{"compound": "Co-Cu-Al compound CoCuAl", "space_group": "P21/m", "system": "(100) face, film 11.5 angstroms in thickness", "method": "GGA-PBEsol", "net magnetic moment μ [μB/atom]": 0.4}
{"compound": "Lu2ZnO4 (lutetium zinc oxide)", "space_group": "C2/m", "system": "neutral oxygen vacancy (site 2 of 4), 28 atoms/cell", "method": "HISS", "theoretical largest gap near EF [eV]": 3.112, "theoretical energy gap between occupied and unoccupied states [eV]": 3.112}
{"compound": "α-cristobalite germanium dioxide", "space_group": "P41212", "system": "(101) face, film 4.1 angstroms in thickness", "method": "HSE", "theoretical electronic band gap [eV]": 5.5, "experiment": "bulk GeO2 (rutile, P42/mnm): band gap = 4.68 eV (10 K, optical absorption)"}
{"compound": "CuAu2Te4 (copper gold telluride)", "space_group": "C2/m", "system": "(110) face, film 7.9 angstroms in thickness", "method": "PET-OMAD-S (machine-learned potential)", "surface formation energy [J m⁻²]": 0.4}
{"compound": "Mo-Pt-Ni compound MoPtNi4", "space_group": "F-43m", "system": "neutral molybdenum on the nickel site, 24-atom supercell, referenced to the pure elements", "method": "HSE", "remark": "doubtful: it includes the strain energy of another functional's geometry", "formation energy [eV]": 0.2}
{"compound": "antiperovskite Ba3SnO", "space_group": "Pm-3m", "system": "Ge substituting for Sn, 1 in 7", "method": "r²SCAN", "theoretical energy gap between occupied and unoccupied states [eV]": 0.000}
{"compound": "Ag-Cu-Al compound Ag2Cu3Al", "space_group": "P2/m", "method": "HSE12", "theoretical electronic band gap [eV]": 0.0}
{"compound": "Sc4Sb2PS", "space_group": "P2/m", "system": "neutral scandium on the antimony site (site 1 of 2), 32-atom supercell, referenced to the pure elements", "method": "HSE", "remark": "doubtful: it includes the strain energy of another functional's geometry", "formation energy [eV]": 4.5}
{"compound": "CsBrF", "space_group": "I4/mmm", "method": "DD-RSH-CAM+SOC", "theoretical electronic band gap [eV]": 6.0}
{"compound": "Sr3PbTe4 (strontium lead telluride)", "space_group": "P4/mmm", "system": "(110) face, film 6.6 angstroms in thickness", "method": "DFT-LDA", "conduction band minimum below the vacuum level [eV]": 3.1}
{"compound": "Ba2VS4 (barium vanadium sulfide)", "space_group": "P21/m", "system": "indium incorporated on the vanadium sublattice, 1 of 4 replaced", "method": "SevenNet-0 (machine-learned potential)", "substitution energy [eV]": 1.1}
{"compound": "NaMg2AlSeS3", "space_group": "Cm", "method": "PET-MAD-S 1.6 (machine-learned potential)", "formation energy per atom [eV atom⁻¹]": -1.5}